Simulation summary

- Bi2RuFeO6 (space group P4/mmm), at 20 GPa: PBEsol average DOS within approximately ±0.2 eV of the Fermi level 0.675 states/eV per atom, spin polarisation near the Fermi level -53.41 %, maximum spin magnetic moment on a single atom 1.744 Bohr magnetons
- C2As4O4Se3 (space group C2/c): rVV10 theoretical E_g^dir 0.351 eV
- ordered Hf₀.₂₅Zr₀.₇₅P (space group P3̄m1), shear strain of +1.12% between the [112̄0] and [11̄00] directions: PET-MAD-S 1.6 (machine-learned potential) strain-induced change in total energy 0.350 meV atom⁻¹, tangential stress 0.620 GPa
- Ti2CrAg (space group P4/mmm), on the lattice of Zr2CrAg: WC average DOS within approximately ±0.2 eV of the Fermi level 1.043 states/eV per atom
- ordered Hg₀.₇₅Zn₀.₂₅S (space group Amm2), ordered Ima2 structure: Stillinger-Weber (force field) E − E(P4̄3m ordering) 5.061 meV atom⁻¹
- CuGaHgIr (space group I4̄m2): PET-MAD-S 1.6 (machine-learned potential) (remark: doubtful: it relaxed to a cell whose proportions differ from the given one's by over 8%) Hill-averaged shear modulus G_H 16.88 GPa, isotropic Young's modulus in the Voigt–Reuss–Hill (VRH) scheme 48.90 GPa, stiffness matrix element C11 160.4 GPa, stiffness matrix element C12 146.3 GPa, stiffness matrix element C13 156.0 GPa, stiffness matrix element C33 215.5 GPa
- SbNbO4 (space group C2/c): r2SCAN volumetric mass density 5.900 g/cc, nearest-neighbor distance averaged over all atoms 1.987 angstrom, length of lattice vector a 7.001 angstrom, cell length b 11.19 angstrom, c 4.973 angstrom, Sb-site bond length averaged over the 8 nearest neighbours 2.481 angstrom [measured: SbNbO4 (stibiocolumbite, Pna21): density = 5.68 g/cm³]
- CuIn₃La₃Pt₂ (space group P6̄2m), shear strain of +3% between the [0001] and [11̄00] directions: PBEsol average DOS within approximately ±0.2 eV of the Fermi level 0.618 states/eV per atom, strain-induced change in total energy 3.256 meV atom⁻¹, tangential stress 1.519 GPa
- Ga3Ge2 (space group R-3m): PBEsol E_form 0.11 eV atom⁻¹
- S₄VY (space group I4₁/a): PBEsol+DMFT largest long-lived d-shell local moment in the paramagnetic state 0.000 Bohr magnetons, highest instantaneous on-site magnetic moment of the d electrons 1.720 Bohr magnetons
- Ga2Te3 (space group Fmm2): r2SCAN+D3(BJ) atomic volume 28.4 Å³/atom
- Co₃Ni (space group P6̄m2), -0.5% equibiaxial strain in (0001): r2SCAN-L magnetization M 1.43 Bohr magnetons per atom
- S₂Se₄SnTa₂ (space group P3m1): r2SCAN+D3(BJ) volumetric mass density 6.897 g/cc, nearest-neighbor distance averaged over all atoms 2.595 angstrom, length of lattice vector a 3.489 angstrom, c 19.65 angstrom, Sn-site bond length averaged over the 6 nearest neighbours 2.580 angstrom
- Ag₂O₆PV (space group C2/m), +1% equibiaxial strain in (100): PBEsol theoretical E_g^dir 1.478 eV
- C₈H₂Cl₄O₄ (space group C2/m), under 4.5 GPa: HSE06+D3 (remark: doubtful) hole effective mass (harmonic mean over directions) 2.808 m_0
- PdSe₃SnTe (space group P2₁): r2SCAN-L theoretical E_g^dir 0.511 eV
- Be₂CdSe₃ (space group Cc): HSE06 E_form -0.83 eV atom⁻¹
- GePdTi (space group P6̄2m), uniaxial strain ε = +1% along [11̄00]: HSE06 average DOS within approximately ±0.2 eV of the Fermi level 0.202 states/eV per atom, strain-induced change in total energy 0.791 meV atom⁻¹, uniaxial stress σ (positive in tension) 1.675 GPa
- C₅H₄N₂O₃S₂ (space group P1̄): PET-OMAD-S+D3(BJ) (machine-learned potential) atomic volume 10.3 Å³/atom [measured: volume = 11.38 Å³/atom (293 K, diffraction)]
- Al₅CoRh₂W₂ (space group P1), ordered P1 structure: r2SCAN average DOS within approximately ±0.4 eV of the Fermi level 0.414 states/eV per atom, E − E(C2/m ordering) -0.960 meV atom⁻¹
- ordered FeCu₂Se₀.₅S₁.₅ (space group Cm), at the lattice parameters of Fe₂Pd₄SeS₃: r2SCAN average DOS within approximately ±0.2 eV of the Fermi level 0.483 states/eV per atom
- α-bismuth ferrite: r2SCAN theoretical E_g^dir 1.896 eV
- Ag3CuS2 (space group I41/a): r2SCAN+D4 median energy of optical transitions 4.117 eV
- Zr4Ir4FeCoNi2Al4 (space group I-42m), +4.5% biaxial strain in the (001) plane: SevenNet-l3i5 (machine-learned potential) strain-induced change in total energy 1.884 meV atom⁻¹, average in-plane normal stress (+ tensile, − compressive) 0.243 GPa
- RhMn (space group Pm-3m): r2SCAN stiffness matrix element C44 104.5 GPa, maximum spin magnetic moment on a single atom 3.726 Bohr magnetons, isotropic Poisson ratio (VRH) 0.290, aggregate compressional wave velocity V_P 5.635 km/s, transverse elastic wave velocity in the polycrystal 3.066 km/s, Θ_D (elastic) 424.1 K [measured: RhMn (tetragonal CuAu (L1_0) type, P4/mmm): ordered moment = 2.3 μB (for Mn, 77 K, neutron diffraction)]
- GeNi₆Zn (space group P6̄m2): MACE-MPA-0 (machine-learned potential) Hill-averaged shear modulus G_H 58.69 GPa, isotropic Young's modulus in the Voigt–Reuss–Hill (VRH) scheme 157.9 GPa, stiffness matrix element C11 256.7 GPa, stiffness matrix element C12 141.7 GPa, stiffness matrix element C13 106.9 GPa, stiffness matrix element C33 304.2 GPa
- L12 Ni₃Ti (space group Pm3̄m): MEAM (force field) Θ_D (elastic) 491.9 K
- nickel(II) oxide (space group R3m): r2SCAN atomic volume 11.0 Å³/atom [measured: NiO (Fm-3m): volume = 9.12 Å³/atom (diffraction)]
- ordered Ba₂.₅Sr₀.₅LaZn₄ (space group I4/mmm): HSE12 atomic volume 32.2 Å³/atom
- C16H30Si2 (space group P-1), at 0.5 GPa: r2SCAN+D3(BJ) atomic volume 8.5 Å³/atom [measured: C16H30Si2 (P-1) at ambient pressure: volume = 9.78 Å³/atom (178 K, diffraction)]
- AuCdY₄Zn₂ (space group Pmm2), +2.25% equibiaxial strain in (100): r2SCAN longest Au–neighbour distance in the first coordination sphere 3.154 angstrom, relative change in the (100) interplanar spacing -2.298 %
- NiAs-type NbS (space group P63/mmc), +3% uniaxial strain along [1-100]: PET-MAD-S 1.6 (machine-learned potential) atomic volume 15.8 Å³/atom [measured: unstrained NbS (P63/mmc): volume = 15.42 Å³/atom (diffraction)]